r²SCAN predicts that Rb4SnPbAs4 [I222] (remark: doubtful) has an electron band mass of 0.23 mₑ.
vdW-DF-cx predicts that HgCrF6 [R-3] (remark: doubtful: it includes the strain energy of another functional's geometry) has a ΔEf of -2.24 eV atom⁻¹.
r²SCAN predicts that Zr2MoPt [Fm-3m] has a ρ(300 K) of 12.8 μΩ·cm.
optPBE-vdW gives Cs2H6GeO6 [R-3] a volume of 12.8 Å³/atom.
MACE-MPA-0 (machine-learned potential) predicts that SrNiAlGe2 [I4mm] has a lowest optical-branch frequency at the BZ center (negative for an imaginary mode) of 96.73 cm^-1.
HSE06 gives InAl2N3 [I-4m2] (-0.5% (001) biaxial strain) a calculated band gap of 2.95 eV.
AM05 predicts that Hf2TiSnC4 [P3m1] has a calculated lowest direct band-gap energy E_dir of 1.025 eV.
r²SCAN gives Cu4TiTe4 [I-42m] (remark: doubtful) a harmonic mean of the directional hole effective masses of 0.851 mₑ.
TPSSh predicts that Ga2Al2As2PSb [P2] has a calculated lowest direct band-gap energy E_dir of 1.041 eV.
PBE0+SOC gives lithium indium telluride (LiInTe2) [P-3m1] (under an applied pressure of 4 GPa) a calculated lowest direct band-gap energy E_dir of 2.206 eV. Measurements on LiInTe2 (tetragonal, I-42d) at ambient pressure find a band gap of 1.5 eV (direct).
r²SCAN predicts that Ca2TeH2 [I4/mmm] has a harmonic mean of the directional hole effective masses of 0.526 mₑ.
PBEsol gives Ba2Sr2AsSe2I [P2/m] a harmonic mean of the directional hole effective masses of 0.418 mₑ, a Voigt–Reuss–Hill shear modulus of 20.83 GPa, an aggregate Young's modulus Y (VRH) of 52.47 GPa, a largest normal-mode wavenumber at the simulation cell's Brillouin-zone center of 146.8 cm^-1, an energy relative to the composition-weighted average of Ba4AsSe2I and Sr4AsSe2I in their P2/m forms of 19.84 meV atom⁻¹ and a Voigt-Reuss-Hill Poisson ratio ν_VRH of 0.260.
r²SCAN predicts that zinc-blende ZnS [F-43m] (+3% uniaxial deformation along [110]) has a strain energy of 5.026 meV atom⁻¹ and a uniaxial stress (tension positive) of 2.771 GPa.
HSE06 gives Ti2CSi MAX phase (+0.5% (0001) biaxial strain) a lowest optical-branch frequency at the BZ center (negative for an imaginary mode) of 122.8 cm^-1.
LDA predicts that SrMgAl3 [I-4m2] has a volume of 22.4 Å³/atom.
HSE06 predicts that TaCoGe [P4/nmm] has an elastic tensor component C33 of 431.1 GPa, an elastic tensor component C44 of 84.40 GPa, a Voigt-Reuss-Hill Poisson ratio ν_VRH of 0.301, an aggregate compressional wave velocity VP of 5.467 km s⁻¹, a transverse elastic wave velocity in the polycrystal of 2.919 km s⁻¹ and a θD from elastic constants of 404.2 K.
PET-OMat-S (machine-learned potential) predicts that Cd2Mg3ZnTe6 [P1] has a bulk modulus B of 35 GPa.
PET-OMat-S+D3(BJ) (machine-learned potential) predicts that CsBiSTe [R3m] has a bulk modulus B of 32 GPa.
HSE12 gives TiNb4 [R-3m] a lowest optical-branch frequency at the BZ center (negative for an imaginary mode) of 80.96 cm^-1.
PET-OMat-S (machine-learned potential) predicts that Rb2HfBr6 [I4/m] has a bulk modulus B of 7 GPa.
r²SCAN gives Na2LiCe3S6 [C2/m] a calculated band gap of 0.78 eV.
r²SCAN predicts that orthorhombic tungsten phosphide has a volume of 14.5 Å³/atom. In the lab, it shows a volume of 14.39 Å³/atom (diffraction).
TPSS gives In2AlGaN3As [Cm] a DOS within ~0.2 eV of EF of 0.116 states/eV per atom.
r²SCAN predicts that GeSiN2O [Cm] (+0.5% (001) biaxial strain) has a strain energy of 0.444 meV atom⁻¹ and a ⟨σ∥⟩ (tension positive) of 1.416 GPa.